First-principles data

At the PBE level, TiHfSr2O6 (Amm2, #38) (remark: doubtful: it includes the strain energy of another functional's geometry) shows a formation energy of -3.3 eV/atom.

At the PBEsol level, In2B2P3As (Pm) shows a calculated band gap Eg of 0.0 eV.

At the PBE level, TiHfN2 (P4/mmm, #123) (uniaxial [110] strain of -0.8%) shows a DOS within ~0.2 eV of EF of 0.406 states/eV per atom, an average electron speed at the Fermi level of 7.410 10⁵ m/s, a total energy per atom referenced to zero strain of 1.216 meV atom⁻¹ and an applied uniaxial stress (σ > 0 for tension) of -4.604 GPa.

According to PBEsol, MnCr2Sb3 (P-3m1, #164) (ε_biax = -1% in the (0001) plane) has a strain perpendicular to the (0001) plane of 0.757 %.

According to PBEsol, CaTlF3 (Pm-3m, #221) (remark: without LO-TO splitting) has a highest-frequency Γ mode without LO–TO splitting of 420 cm⁻¹.

According to MACE-MPA-0 (machine-learned potential), Hf3CN2 (I4/mmm, #139) has a Voigt–Reuss–Hill shear modulus of 172.6 GPa, a VRH Young's modulus of 432.3 GPa, a stiffness matrix element C11 of 520.4 GPa, a stiffness matrix element C12 of 191.5 GPa, a stiffness matrix element C13 of 164.5 GPa and a stiffness matrix element C33 of 535.3 GPa.

According to PBE, HfTiO4 (Cm) (+3% biaxial strain in the (010) plane, other dimensions held) (remark: doubtful) has a conduction-band effective mass of 4.65 m_0.

At the SevenNet-0 (machine-learned potential) level, Pb4HgCo (I422, #97) (remark: without LO-TO splitting) shows a highest-frequency Γ mode without LO–TO splitting of 154 cm⁻¹.

According to MACE-MPA-0 (machine-learned potential), InGe2SbTe5 (P3m1, #156) (remark: doubtful: it includes the strain energy of another functional's geometry) has a formation energy of -0.2 eV/atom.

At the MACE-MPA-0 (machine-learned potential) level, TaNbN2 (P-6) (-1% biaxial strain in the (0001) plane) shows a total energy per atom referenced to zero strain of 3.966 meV atom⁻¹ and an average in-plane stress (tensile positive) of -5.700 GPa.

At the r²SCAN level, GeSi3C3Sn (Cm, #8) (ε_biax = +1% in the (100) plane) shows a cell volume per atom of 14 Å3/atom.

At the PBEsol level, rhombohedral TiBaO3 (+2% biaxial strain parallel to (0001), zero out-of-plane strain) shows a harmonic average of the effective mass of holes over crystal directions of 1.355 m_0, a total energy per atom referenced to zero strain of 9.821 meV atom⁻¹ and an average in-plane stress (tensile positive) of 5.956 GPa.

According to PET-OMAD-S (machine-learned potential), VZr2CN2 (P3m1, #156) has a Voigt–Reuss–Hill shear modulus of 147.9 GPa, a VRH Young's modulus of 370.6 GPa, a stiffness matrix element C11 of 425.3 GPa, a stiffness matrix element C12 of 140.6 GPa, a stiffness matrix element C13 of 175.8 GPa and a stiffness matrix element C33 of 409.5 GPa.

According to rSCAN, SnGeSe2 (Cm, #8) has a formation energy of -0.3 eV/atom.

At the LDA level, MgCdS2 (P-6m2, #187) shows a calculated lowest direct bandgap of 1.050 eV.

According to r²SCAN, cubic perovskite CdTiO3 (Pm-3m) has a cell volume per atom of 11 Å3/atom. In the lab, it shows a volume of 10.55 Å³/atom (diffraction).

According to PBEsol, Mg3As2 (P-3m1, #164) (using the Mg3Sb2 cell parameters) (remark: without LO-TO splitting) has a highest-frequency Γ mode without LO–TO splitting of 225 cm⁻¹.

According to PET-OMAD-S+D3(BJ) (machine-learned potential), SnMg2SiN4 (I-4, #82) (uniaxial [001] strain of +0.8%) has a total energy per atom referenced to zero strain of 0.156 meV atom⁻¹ and an applied uniaxial stress (σ > 0 for tension) of 0.553 GPa.

According to PBE, SiSn (Imm2) (-1.2% biaxial strain in the (001) plane) has a length of lattice vector a of 4.197 angstrom, a b-axis length of 4.246 angstrom, a c lattice constant of 18.45 angstrom, a D_calc of 4.449 g/cm³, an average distance from each atom to its closest neighbor of 2.555 angstrom and a shortest Si–neighbor distance in the first coordination shell of 2.449 angstrom.

According to PET-OMat-S (machine-learned potential), Co2PtPdO4 (C2/m, #12) has a lowest optical phonon frequency at Γ (imaginary shown as negative) of 116.4 cm⁻¹.

At the LDA level, Ge2As2Te5 (P-3m1, #164) (under 0.5 GPa pressure) shows a cell volume per atom of 26 Å3/atom.

According to LDA, AlBNAs (R3m) has a Voigt–Reuss–Hill shear modulus of 108.8 GPa, a VRH Young's modulus of 264.9 GPa, a stiffness matrix element C11 of 350.9 GPa, a stiffness matrix element C12 of 71.72 GPa and a stiffness matrix element C13 of 49.38 GPa.

At the PBE level, Al2Hf5C3 (R-3m, #166) (under 12 GPa pressure) shows a relative change in volume ΔV/V0 of -6.734 %.

At the HSE03 level, Cd2Mg2S3Se (Cmmm, #65) (ε_biax = -2% in the (010) plane) shows a calculated lowest direct bandgap of 0.874 eV.